DFT results

[LDA] double perovskite Sr2AlTaO6 (Fm-3m), at 2 GPa: volume = 11.3 Å³ per atom
[PET-OMat-S (machine-learned potential)] WVTiC3 (P-6): shear modulus (Hill average) = 149.1 GPa, Young's modulus (Hill average) = 382.0 GPa, elastic constant C11 = 488.0 GPa, elastic constant C12 = 170.2 GPa, elastic constant C13 = 153.1 GPa, elastic constant C33 = 714.0 GPa
[r²SCANh] Cs2K2Mg4Bi3Sb (I4mm): theoretical smallest direct gap = 1.411 eV
[r2SCAN] ScAgSe2 (#113): density = 5.884 g/cm³, mean distance to the nearest neighbour = 2.663 Å, lattice constant a = 6.584 Å, lattice constant c = 4.046 Å, mean distance from the Se site to its 5 nearest neighbours = 2.720 Å [expt.: ScAgSe2 (orthorhombic, AgErSe2 type, P212121): density 5.33 g/cm³ (X-ray density)]
[HSE06] InVO4 (#141): volume = 12.2 Å³ per atom [expt.: InVO4 (Cmcm): volume 13.53 Å³/atom (diffraction)]
[PBEsol] CdZn3O4 (#115): elastic constant C33 = 160.8 GPa, elastic constant C44 = 43.72 GPa, Poisson's ratio (Hill average) = 0.393, longitudinal speed of sound in a polycrystal = 5.366 km/s, transverse speed of sound in a polycrystal = 2.251 km/s, elastic Debye temperature = 324.6 K
[r2SCAN] KYS2 (#164): formation energy = -2.16 eV per atom
[LDA] AgNi2InSb (#156): formation energy = -0.16 eV per atom
[EAM (force field)] CoAu5 (#65) (remark: not the ground state; doubtful: it relaxed to a cell whose proportions differ from the given one's by over 8%): volume = 16.0 Å³ per atom
[LDA (VWN)] ZrCo2BSi (#107): theoretical band gap = 0.00 eV
[r2SCAN] CdZnSe2 (#31): lattice constant a = 4.144 Å, lattice constant b = 7.291 Å, lattice constant c = 6.784 Å, density = 5.440 g/cm³, mean distance to the nearest neighbour = 2.501 Å
[r2SCAN] La2ScAlO6 (#148): theoretical band gap = 4.88 eV
[PBEsol] Ga2At3 (#141), (110) biaxial strain, ε = +1.5% (remark: without LO-TO splitting): highest zone-center phonon frequency = 121 cm⁻¹
[BEEF-vdW] ZrOsSi (#189): theoretical band gap = 0.00 eV [expt.: ZrOsSi (Pnma): band gap 0 eV (a metal, no gap)]
[r2SCAN] Mg2Rh4AlSi (#123): density = 7.958 g/cm³, mean distance to the nearest neighbour = 2.583 Å, lattice constant a = 4.232 Å, lattice constant c = 6.004 Å, mean distance from the Al site to its 8 nearest neighbours = 2.617 Å
[HSE06] LuTaO4 (#13): lattice constant a = 5.021 Å, lattice constant b = 5.682 Å, lattice constant c = 5.224 Å, density = 9.379 g/cm³, mean distance to the nearest neighbour = 1.967 Å, β of the conventional cell = 93.91 ° [expt.: a = 5.237, b = 5.424, c = 5.058 Å (M'-type fergusonite, P2/a, ceramic, P2/a setting, powder XRD, on the paper's own axes); LuTaO4 (phase not stated): density 9.75 g/cm³]